First-principles data

* Zn2HfSnO6 [P21/c]: r²SCAN+D3(BJ) average high-frequency dielectric constant 4.464, polarization-averaged long-wavelength refractive index 2.113
* YNi2GeSb [I4mm]: PBEsol bulk modulus 118 GPa
* Pb2SiGe3 [P3m1]: r2SCAN ΔEf 0.26 eV/atom
* LaRuNi [Imma]: LDA (VWN) density of electronic states g(E) within roughly 0.2 eV on either side of the Fermi level 0.781 states/eV per atom
* Cs2AuI [R-3m]: vdW-DF2 elastic modulus C33 12.67 GPa, elastic modulus C44 8.53 GPa, Poisson's ratio (Voigt–Reuss–Hill average) 0.300, longitudinal acoustic velocity (polycrystalline average) 1.914 km s⁻¹, speed of sound (shear waves, polycrystal) 1.023 km s⁻¹, Debye temperature derived from elastic moduli 88.61 K
* YNbS4 [C2/c]: MACE-MPA-0 (machine-learned potential) Voigt–Reuss–Hill shear modulus 21.14 GPa, polycrystalline Young's modulus (Hill) 56.44 GPa, Poisson's ratio (Voigt–Reuss–Hill average) 0.335, longitudinal acoustic velocity (polycrystalline average) 4.672 km s⁻¹, speed of sound (shear waves, polycrystal) 2.328 km s⁻¹, Debye temperature derived from elastic moduli 277.6 K
* In3AlP2As2 [P3m1]: HSE06 (remark: without LO-TO splitting) highest-frequency Γ mode without LO–TO splitting 379 cm⁻¹
* ZnCd2Al3Bi3S3 [Cm]: PBEsol bulk modulus 48 GPa
* Fe3Sn2Pb [P-6m2]: PBEsol net spin moment 0.95 μB per atom
* SrNiAuCd [R3m], on the lattice of SrNiAuZn: r2SCAN mean NN distance 2.671 angstrom, mean bond length between the Cd site and its 6 nearest neighbours 2.613 angstrom
* PrIrPt [Imma]: LDA theoretical Eg 0.00 eV
* Mg3CdS4 [P-43m]: r2SCAN ρ_calc 2.791 g/cc, mean NN distance 2.464 angstrom, unit-cell parameter a 5.714 angstrom, average nearest-neighbor distance around Mg (CN = 4) 2.453 angstrom, average nearest-neighbor distance around Cd (CN = 4) 2.541 angstrom
* Cd2Hg2ZnS5 [R3m]: PBEsol wavenumber of the lowest-lying optical phonon at the Brillouin zone centre (negative if imaginary) 21.45 cm⁻¹
* elemental silicon-III: GFN1-xTB (tight binding) volume per atom 20.2 Å³ per atom; vs measured: volume = 18.26 Å³/atom (diffraction)
* Cd3Pt6CoNi2 [C2/m]: GAM ΔEf -0.10 eV/atom
* Fe2Bi2O7 [C2/m]: rMS-RPBEl (remark: doubtful: it includes the strain energy of another functional's geometry) ΔEf -0.84 eV/atom
* TiNbMo4 [F-43m]: PBEsol Poisson's ratio (Voigt–Reuss–Hill average) 0.374, longitudinal acoustic velocity (polycrystalline average) 5.913 km s⁻¹, speed of sound (shear waves, polycrystal) 2.655 km s⁻¹, Debye temperature derived from elastic moduli 349.5 K
* LiMgH3 [R3c], +1.5% shear strain between [11-20] and [1-100]: r2SCAN mean NN distance 1.916 angstrom, minimum first-shell distance around Li 1.919 angstrom, maximum first-shell bond length around lithium 2.083 angstrom
* HfTa3Pd2Sb6 [Fmm2]: PBEsol volume per atom 20.3 Å³ per atom
* ZnAsP [C2]: DD-RSH-CAM theoretical Eg 1.28 eV
* ferroelectric orthorhombic hafnium dioxide, +2% biaxial strain in the (100) plane: SCAN+rVV10 volume per atom 11.1 Å³ per atom; vs measured: unstrained HfO2 (P21/c): volume = 11.53 Å³/atom (diffraction)
* Zn4GaSn [Pmmm]: PBEsol density of electronic states g(E) within roughly 0.2 eV on either side of the Fermi level 0.327 states/eV per atom, intraband plasma frequency ωp (isotropic average) 10.35 eV, product of resistivity and electron mean free path, averaged over directions 6.758 10⁻¹⁶ Ω m²
* PdNi2Al [P4/mmm]: PET-OMat-S (machine-learned potential) ΔEf -0.47 eV/atom
* Zr2MoAu [Fm-3m], +2% biaxial strain in the (001) plane: HISS theoretical Eg 0.00 eV